DFT results

## rock-salt LiCl (space group Fm-3m), +2% biaxial strain in the (001) plane, other dimensions held
PBE+D4 results
lowest q = 0 optical phonon frequency ν_opt (minus sign if imaginary): 149.6 cm-1

## platinum diselenide, two-dimensional crystal, in the unit cell of HfSe₂
PET-OMAD-S (machine-learned potential) results
lowest q = 0 optical phonon frequency ν_opt (minus sign if imaginary): 177.6 cm-1

## PdPt3O3Te (space group Pm)
GGA-PBEsol results
lowest q = 0 optical phonon frequency ν_opt (minus sign if imaginary): 34.79 cm-1

## Pd₄GeSi₃ (space group R3, rhombohedral)
PET-OMat-S (machine-learned potential) results
lowest q = 0 optical phonon frequency ν_opt (minus sign if imaginary): 66.52 cm-1

## dititanium nitride (space group R3̄m, rhombohedral)
GGA-PBE results
lowest q = 0 optical phonon frequency ν_opt (minus sign if imaginary): 222.9 cm-1

## NiAs-type magnesium telluride
GGA-PBEsol results
lowest q = 0 optical phonon frequency ν_opt (minus sign if imaginary): 94.09 cm-1
mean clamped-ion dielectric constant: 9.041
orientationally averaged refractive index in the long-wavelength limit: 3.007

## magnesium hafnate (space group Cm, monoclinic)
SevenNet-l3i5 (machine-learned potential) results
lowest q = 0 optical phonon frequency ν_opt (minus sign if imaginary): 64.82 cm-1

## AgCuIn₄ intermetallic (space group I422, tetragonal)
r²SCAN results
lowest q = 0 optical phonon frequency ν_opt (minus sign if imaginary): 57.41 cm-1

## Hf₃Si₃N₈ (space group C2, monoclinic)
SevenNet-0 (machine-learned potential) results
lowest q = 0 optical phonon frequency ν_opt (minus sign if imaginary): 86.45 cm-1

## Sb2SeTe2, sheet, +1.5% biaxial strain in its plane
GGA-PBEsol results
lowest q = 0 optical phonon frequency ν_opt (minus sign if imaginary): 49.58 cm-1

## yttrium indium nitride (YIn₄N₅) (space group I4/mmm, tetragonal)
r²SCAN results
remark: doubtful
lowest q = 0 optical phonon frequency ν_opt (minus sign if imaginary): 84.84 cm-1

## yttrium aluminum nitride (YAlN₂) (space group C2/m, monoclinic)
GGA-PBEsol results
lowest q = 0 optical phonon frequency ν_opt (minus sign if imaginary): 154.9 cm-1
mean clamped-ion dielectric constant: 6.050
orientationally averaged refractive index in the long-wavelength limit: 2.460

## Zr₂CSi (space group R3̄m, rhombohedral)
PET-OMat-S (machine-learned potential) results
lowest q = 0 optical phonon frequency ν_opt (minus sign if imaginary): 153.4 cm-1

## calcium strontium oxide (CaSrO₄) (space group I422, tetragonal), under uniaxial strain of -1.5% in the [001] direction
r²SCAN results
lowest q = 0 optical phonon frequency ν_opt (minus sign if imaginary): 171.5 cm-1

## In (space group I41/amd)
PET-OMat-S (machine-learned potential) results
lowest q = 0 optical phonon frequency ν_opt (minus sign if imaginary): -30.16 cm-1

## B₆N₅P (space group P6̄m2, hexagonal)
GFN1-xTB (tight binding) results
lowest q = 0 optical phonon frequency ν_opt (minus sign if imaginary): -875.6 cm-1

## InGaPSb (space group Pmm2, orthorhombic), -2.4% (001) biaxial strain
DFT-LDA results
lowest q = 0 optical phonon frequency ν_opt (minus sign if imaginary): 45.71 cm-1

## tantalum niobium phosphide (TaNb₂P₃) (space group P3m1, trigonal)
PET-MAD-S 1.6 (machine-learned potential) results
lowest q = 0 optical phonon frequency ν_opt (minus sign if imaginary): -63.76 cm-1

## NiAs-type scandium monotelluride
GGA-PBEsol results
lowest q = 0 optical phonon frequency ν_opt (minus sign if imaginary): 120.1 cm-1

## 2H-silicon carbide (space group P6₃mc, hexagonal)
GGA-PBEsol results
lowest q = 0 optical phonon frequency ν_opt (minus sign if imaginary): 253.3 cm-1
mean clamped-ion dielectric constant: 7.157
orientationally averaged refractive index in the long-wavelength limit: 2.675
birefringence Δn (ne − no): 0.071
measured: electronic permittivity = 6.51 (in the basal plane, long-wavelength limit of Cauchy fit to measured indices), refractive index = 2.6686 (2H, at 500 nm); SiC (moissanite, P63mc): size of the birefringence = 0.043 (synthetic)

## lithium aluminide (space group Fd3̄m, cubic), in the unit cell of LiIn
MACE-MPA-0 (machine-learned potential) results
lowest q = 0 optical phonon frequency ν_opt (minus sign if imaginary): 155.6 cm-1

## AuScCl4 (space group C2/m)
PET-MAD-S 1.6+D3(BJ) (machine-learned potential) results
lowest q = 0 optical phonon frequency ν_opt (minus sign if imaginary): -113.0 cm-1

## ThGa₂ intermetallic (space group I4₁/amd, tetragonal), (001)-plane biaxial strain: +1.6%, cell clamped out of plane
r²SCAN results
lowest q = 0 optical phonon frequency ν_opt (minus sign if imaginary): 48.93 cm-1

## Al₄B₄N₄As₃P (space group P6̄m2, hexagonal), +4.5% (0001) biaxial strain
PBE+D3(BJ) results
remark: doubtful
lowest q = 0 optical phonon frequency ν_opt (minus sign if imaginary): 43.89 cm-1